{"compound": "orthorhombic Rb₂MgO₂", "space_group": "#72", "method": "DFT-HSE06", "enthalpy of formation [eV/atom]": -1.64}
{"compound": "CsPd2As2", "space_group": "Pnma", "method": "DFT-r2SCAN", "enthalpy of formation [eV/atom]": -0.47}
{"compound": "monoclinic Cu₂ZnGeO₄", "space_group": "#13", "method": "DFT-r2SCAN", "enthalpy of formation [eV/atom]": -1.28}
{"compound": "tetragonal ZrFe₄Si₂", "space_group": "#136", "system": "non-spin-polarized", "method": "DFT-r2SCAN", "enthalpy of formation [eV/atom]": -0.17}
{"compound": "hexagonal Mo₃CrC₄", "space_group": "#187", "method": "DFT-r2SCAN", "enthalpy of formation [eV/atom]": -0.04}
{"compound": "cubic Laves phase TaCr₂", "experimental value": "formation enthalpy = -27 kJ/mol (at 298 K, from earlier thermochemical measurements)", "method": "DFT-r2SCAN", "enthalpy of formation [eV/atom]": 0.06}
{"compound": "trigonal Al₇P₅Se₃", "space_group": "#156", "method": "r2SCAN+rVV10", "enthalpy of formation [eV/atom]": -0.78}
{"compound": "monoclinic RbCuSiS₃", "space_group": "#15", "method": "r2SCAN+rVV10", "enthalpy of formation [eV/atom]": -0.92}
{"compound": "TlBi8Ga14IrO36", "space_group": "P2", "method": "r2SCANh", "enthalpy of formation [eV/atom]": -1.71}
{"compound": "tetragonal BaZrP₂", "space_group": "#140", "method": "DFT-r2SCAN", "enthalpy of formation [eV/atom]": -1.09}
{"compound": "rhombohedral Cu₃RuO₆", "space_group": "#148", "method": "DFT-r2SCAN", "enthalpy of formation [eV/atom]": -0.76}
{"compound": "Ti3VC3N", "space_group": "I4132", "method": "DFT-r2SCAN", "enthalpy of formation [eV/atom]": -1.14}
{"compound": "hexagonal SrPtC₄", "space_group": "#191", "method": "DFT-r2SCAN", "enthalpy of formation [eV/atom]": -0.25}
{"compound": "trigonal Hf₂TeS₃", "space_group": "#164", "method": "r2SCAN+rVV10", "enthalpy of formation [eV/atom]": -1.58}
{"compound": "rhombohedral Pt₇IrO₁₅F", "space_group": "#146", "method": "B3LYP", "enthalpy of formation [eV/atom]": -0.52}
{"compound": "tetragonal YBiOS₂", "space_group": "#129", "method": "DFT-r2SCAN", "enthalpy of formation [eV/atom]": -1.92}
{"compound": "orthorhombic Li₈P₂Se", "space_group": "#71", "method": "DFT-HSE06", "enthalpy of formation [eV/atom]": -0.91}
{"compound": "tetragonal HfZr₂Si₂", "space_group": "#127", "method": "DFT-r2SCAN", "enthalpy of formation [eV/atom]": -0.91}
{"compound": "orthorhombic Tm₃BO₆", "space_group": "#36", "method": "DFT-r2SCAN", "enthalpy of formation [eV/atom]": -3.64}
{"compound": "rhombohedral Ca₂PI", "space_group": "#166", "method": "DFT-r2SCAN", "enthalpy of formation [eV/atom]": -1.64}
{"compound": "tetragonal CsSr₂Ni₂Ir₄Ge₂Si₂As₂", "space_group": "#139", "method": "DFT-r2SCAN", "enthalpy of formation [eV/atom]": -0.68}
{"compound": "K2PdAs2", "space_group": "Cmcm", "method": "r2SCAN+rVV10", "enthalpy of formation [eV/atom]": -0.59}
{"compound": "trigonal RbSc₂Ti₃N₆", "space_group": "#156", "method": "DFT-r2SCAN", "enthalpy of formation [eV/atom]": -1.71}
{"compound": "MgSO4", "space_group": "I41/amd", "experimental value": "MgSO4 (orthorhombic): formation enthalpy = -1284.9 kJ/mol, or -2.2195 eV/atom (298 K)", "method": "DFT-r2SCAN", "enthalpy of formation [eV/atom]": -2.05}